Q: What does GW (G₀W₀@PBE) give for Ga2AlN3 (space group R3)?
A: The computed direct gap Eg,dir is 3.956 eV.
When Ga2AlN3 (alloy, P63mc) is measured, the band gap is 4.09 eV (film, photoluminescence peak).

Task: estimate the GW (G₀W₀@PBE) result for zincblende Si0.5Ge0.5 ((001) plane strained biaxially by -1.6%).
Answer: computed direct gap Eg,dir 2.727 eV